First-principles data

zinc-blende ZnSe [F-43m]
functional: WC
volume: 22.3 Å³ per atom
lab value: volume 22.76 Å³/atom (diffraction)

ilmenite CdTiO3 [R-3]
functional: GGA-PBE
volume: 12.2 Å³ per atom
lab value: volume 11.85 Å³/atom (diffraction)

C15 HfW2, +0.5% strain applied along the [111] axis
functional: PET-OMAD-S (machine-learned potential)
volume: 17.9 Å³ per atom
lab value: unstrained HfW2 (Fd-3m): volume 18.28 Å³/atom (diffraction)

SrLi [Pm-3m]
functional: PBE+SOC
volume: 36.8 Å³ per atom

cubic Laves phase LuAl2 [Fd-3m, #227]
functional: PET-OMAD-S (machine-learned potential)
volume: 18.8 Å³ per atom

cubic CuAl3 [Pm-3m, #221]
functional: GGA-PBEsol
volume: 14.8 Å³ per atom

B3 zinc oxide, -1.2% strain applied along the [110] axis
functional: GGA-PBE
volume: 12.4 Å³ per atom
lab value: unstrained ZnO (P63mc): volume 11.90 Å³/atom (293 K, diffraction)

cubic MgAgBi [F-43m, #216]
functional: DFT-LDA
volume: 23.4 Å³ per atom